{"formula": "InHf3N2", "sg": "P63/mmc, no. 194", "xc": "r2SCAN+rVV10", "elongation of the crystal's equilibrium form": 1.09, "flatness of the equilibrium crystal shape": 1, "average surface energy γ_avg of the Wulff particle [J/m2]": 2.009, "E_form (5 nm NP) [eV per atom]": -1.199, "equilibrium crystal shape (ECS) sphericity Ψ": 0.94}
{"formula": "Hf6C2N3", "sg": "P-31m, no. 162", "case": "neutral N vacancy (V_N), N-rich limit", "xc": "DFT (r2SCAN)", "defect formation enthalpy ΔHf [eV]": 2.90}
{"formula": "HgCdTeS", "sg": "Pmc21, no. 26", "case": "neutral Cd vacancy (V_Cd)", "xc": "r2SCAN+rVV10", "net moment change per monovacancy (ΔM_vac) [μB]": 0.00}
{"formula": "Ag2NiO2", "sg": "C2/m, no. 12", "xc": "r2SCAN+rVV10", "V/N [Å^3/atom]": 11.8, "experiment": "volume = 11.82 Å³/atom (diffraction)"}
{"formula": "TaVW (121) surface", "sg": "Imma, no. 74", "xc": "DFT (r2SCAN)", "surface formation energy [J/m2]": 3.37}
{"formula": "SrTh31", "sg": "Pm-3m, no. 221", "xc": "DFT (r2SCAN)", "total magnetic moment per atom [μB per atom]": 0.00}
{"formula": "Nb2Pd3Se8", "sg": "Pbam, no. 55", "xc": "r2SCAN+rVV10", "volumetric mass density [g/cc]": 6.50, "energy above the convex hull of competing phases [meV atom⁻¹]": -37, "cohesive energy (E_coh) [eV per atom]": 4.45}
{"formula": "NaBeAs (0001) surface", "sg": "P63/mmc, no. 194", "xc": "r2SCAN+rVV10", "surface formation energy [J/m2]": 0.71}
{"formula": "NaLaTi2O6", "sg": "R3", "xc": "hybrid DFT (HSE06)", "computed lowest direct bandgap [eV]": 4.00, "computed band gap with SOC [eV]": 3.89, "volumetric mass density [g/cc]": 5.12, "energy above the convex hull of competing phases [meV atom⁻¹]": 26}
{"formula": "cubic potassium tantalum oxide", "xc": "DFT (r2SCAN)", "bulk modulus [GPa]": 211, "experiment": "bulk modulus = 235 GPa (cubic perovskite, adiabatic)"}
{"formula": "HgCd4Se4S", "sg": "Imm2, no. 44", "xc": "r2SCAN+rVV10", "shallow-donor binding energy in the hydrogenic effective-mass approximation [meV]": 7.7, "donor Bohr radius [Å]": 79.3, "ε_static (point-charge screening)": 11.9}
{"formula": "TiSnO4", "sg": "Cmmm", "xc": "r2SCAN, without spin-orbit coupling, over all directions", "average electron effective mass [mₑ]": 0.80}
{"formula": "Pb5Zr2Ti3O15 (PZT 40/60)", "sg": "Pmm2, no. 25", "xc": "DFT (r2SCAN)", "volumetric mass density [g/cc]": 7.77, "energy above the convex hull of competing phases [meV atom⁻¹]": 26, "cohesive energy (E_coh) [eV per atom]": 5.87}
{"formula": "MgGa2SnN4", "sg": "I-42m, no. 121", "xc": "hybrid DFT (HSE06)", "computed energy gap [eV]": 2.44}
{"formula": "Hg5Ga2Se8", "sg": "I-4m2, no. 119", "xc": "hybrid DFT (HSE06)", "computed lowest direct bandgap [eV]": 0.93, "computed band gap with SOC [eV]": 0.80}
{"formula": "Re2Co21B6 (111) surface", "sg": "Fm-3m, no. 225", "xc": "RPBE", "adsorption energy of atomic hydrogen at the GGA-RPBE level [eV]": -0.54, "CH3 adsorption energy using the revised PBE functional of Hammer, Hansen and Nørskov [eV]": 0.70, "RPBE adsorption energy of H relative to that of CH3 [eV]": -1.24}
{"formula": "K2HfSe3", "sg": "Cmc21, no. 36", "xc": "r2SCAN+rVV10", "formation enthalpy [eV per atom]": -1.55}
{"formula": "Be8Si8BSb15", "sg": "C2", "xc": "DFT (PBEsol)", "total magnetic moment per atom [μB per atom]": 0.00}
{"formula": "CaNi4O6 (011) surface", "sg": "Cmcm, no. 63", "xc": "DFT (r2SCAN)", "surface formation energy [J/m2]": 1.49}
{"formula": "CuHg2AlS4", "sg": "I-4, no. 82", "case": "interstitial Na atom (Na_i)", "xc": "the study of a defect (r2SCAN, against HSE06's band edges)", "ΔEf of the defect at midgap under optimal growth conditions for its formation [eV]": 1.08, "interstitial formation energy at mid-gap (elemental reference) [eV]": -0.87}
{"formula": "Zr12Cu12O4S", "sg": "R3m, no. 160", "case": "spin polarization neglected", "xc": "DFT (r2SCAN)", "V/N [Å^3/atom]": 14.8}
{"formula": "SrZn(CO3)2", "sg": "R-3, no. 148", "xc": "r2SCAN+rVV10", "computed energy gap [eV]": 4.69}
{"formula": "Ca3Au2Bi2 (112) surface", "sg": "Immm, no. 71", "xc": "r2SCAN+rVV10", "surface formation energy [J/m2]": 0.54}
{"formula": "ErRhP (112) surface", "sg": "I41md, no. 109", "xc": "DFT (r2SCAN)", "surface formation energy [J/m2]": 1.35}